Within hybrid DFT (HSE06), dimagnesium silicate (Mg<sub>2</sub>SiO<sub>4</sub>) [Fd-3m] is found to have a calculated direct gap E<sub>g</sub>^dir of 7.00 eV. When Mg2SiO4 (Pnma) is measured, the optical gap is 8.4 eV (optical absorption and reflectivity). Within r²SCAN+rVV10, Bi<sub>2</sub>Ba<sub>4</sub>Te [I-42d] is found to have a formation enthalpy of -1.49 eV/atom. LiKRbP [P-3m1] was studied in r²SCAN+rVV10, where its formation enthalpy equals -0.43 eV/atom. The (103) facet of AlRe<sub>2</sub> [I4/mmm] was studied in DFT (PBE), where its specific surface energy equals 2.70 J/m². Ni<sub>2</sub>NdSb<sub>2</sub> [P4/nmm] (element: Ni) was studied in DFT (r2SCAN), where its average Ni 2p3/2 screening shift equals -0.03 eV. Within DFT (r2SCAN), Tm5Pd2Tl [I4/mcm] (remark: 4f moments left out) is found to have a magnetization M of 0.00 Bohr magnetons per atom. SnGaLiO<sub>4</sub> [P4<sub>1</sub>22] was studied in G0W0 from r²SCAN, where its quasi-particle gap from single-shot GW equals 5.54 eV. SnLuKO<sub>4</sub> [P2<sub>1</sub>/c] was studied in hybrid DFT (HSE06), where its calculated band-gap energy equals 4.07 eV. RbLi4Pb2Cl13 [P1] was studied in r²SCAN+rVV10, where its D<sub>calc</sub> equals 3.39 g cm⁻³, its ΔE vs. competing phases equals 39 meV/atom and its E<sub>coh</sub> per atom equals 3.07 eV/atom. YOCl [Pmmn] was studied in r²SCAN+D4, where its D<sub>calc</sub> equals 3.54 g cm⁻³. zircon-type ScPO4 [I41/amd] was studied in DFT (r2SCAN), where its energy gain upon hole self-trapping equals 0.40 eV and its separation between the STH level and the top of the valence band equals 1.38 eV. Within rev-vdW-DF2, Y<sub>2</sub>GeI<sub>2</sub> [R-3m] is found to have a magnetization M of 0.00 Bohr magnetons per atom.